First-principles data

## CrTaO4 (No. 65)
PBE results
lowest optical phonon at the zone centre (negative if imaginary): 72.31 cm⁻¹

## (0 1 0)-oriented Ag2O3 surface (No. 43), 6.4 Å thick film
PBE results
calculated band gap: 0.1 eV

## monoclinic CoGe (C2/m), (100) surface, 5.8 Å film
SevenNet-l3i5 (machine-learned potential) results
surface energy: 1.6 J/m²

## Ta2Si (I4/mcm), Nb substituting for Ta, 1 in 16
r2SCAN results
density of states within about 0.4 eV of the Fermi level: 0.548 states/eV per atom

## Al5GaN6 (No. 157), neutral interstitial N, 36-atom host supercell
PBEsol results
net spin moment of the cell: 1 μB
largest spin moment on one atom: 0.397 μB

## Cu2ScInW4O16 (C2)
PBE results
hole mass (harmonic mean over directions): 2.039 m_e

## Pd2AuAgCu2Sn2 (No. 6)
PET-OMAD-S (machine-learned potential) results
shear modulus (Hill average): 29.41 GPa
Young's modulus (Hill average): 81.36 GPa
highest zone-centre vibration of the computed cell: 194.2 cm⁻¹
energy of mixing from Pd3AgCu2Sn2 and Au3AgCu2Sn2 in the Pm structure: 2.403 meV/atom
Poisson's ratio (Hill average): 0.384
longitudinal speed of sound in a polycrystal: 3.687 km/s

## (0 1 0)-oriented ordered Cd0.75Zn0.25Se surface (No. 8), 8.4 Å thick film
rSCAN results
remark: doubtful: it includes the strain energy of another functional's geometry
surface energy: 0.3 J/m²

## InGaZnO4 (R3m), Sb substituting for Zn, 1 in 4
LDA results
calculated widest gap near the Fermi level: 0.865 eV
calculated gap between filled and empty levels: 0.000 eV
experimental value: undoped InGaZnO4 (R-3m): band gap 3.27 eV (powder, optical gap)

## Bi4PO4Cl (No. 12)
PBEsol results
shortest distance between two atoms: 2.200 Å

## Ruddlesden-Popper Ba2PbO4
PBEsol results
calculated band gap: 1.4 eV
experimental value: band gap 1.45 eV (powder, diffuse reflectance)

## Janus SnSSe (P3m1), As substituting for S, 1 in 9
MACE-MPA-0+D3(BJ) (machine-learned potential) results
substitution energy: 1.5 eV

## (1 1 1)-oriented CuRu3 surface (No. 221), 4.3 Å thick film
vdW-DF-cx results
density of states within about 0.2 eV of the Fermi level: 1.428 states/eV per atom
spin polarisation near the Fermi level: 21.39 %
largest spin moment on one atom: 0.297 μB

## Zn3SiO5 (No. 129)
SevenNet-l3i5 (machine-learned potential) results
formation energy: -1.8 eV per atom

## ordered TiNCl0.75Br0.25 (No. 42), 2D slab, 2-layer
LDA results
remark: doubtful
ionization potential: 6.7 eV

## (0 0 1)-oriented Cr3S4-type FeTi2S4 surface (No. 12), 15.8 Å thick film
SevenNet-0 (machine-learned potential) results
surface energy: 0.4 J/m²